Sc$_{3}$FeC$_{4}$ (space group Immm) was studied in PBE, where its mass density equals 4.454 g cm⁻³, its average distance from each atom to its closest neighbor equals 1.871 Å, its a-axis lattice constant equals 3.391 Å, its lattice parameter b equals 4.346 Å, its cell parameter along the c axis equals 12.08 Å and its average distance from the Fe site to its 4 nearest neighbors equals 2.082 Å. In the lab, it shows a = 3.369, b = 4.382, c = 12.096 Å (293 K, X-ray diffraction, on the paper's own axes). SiSSe (space group P1) was studied in PET-OMat-S (machine-learned potential), where its V/N equals 26 Å^3/atom. Zr$_{2}$SnO$_{3}$ (space group P$\bar{6}$m2) was studied in r2SCAN (remark: doubtful: it includes the strain energy of another functional's geometry), where its ΔH$_{f}$ equals -2.3 eV per atom. Within PBEsol, inverse Heusler Mn$_{2}$CoAl (remark: doubtful) is found to have a total magnetic moment per atom of 0.5 Bohr magnetons per atom. As measured, it has a saturation moment per atom of 0.5 μB (polycrystal, 5 K, SQUID magnetometry).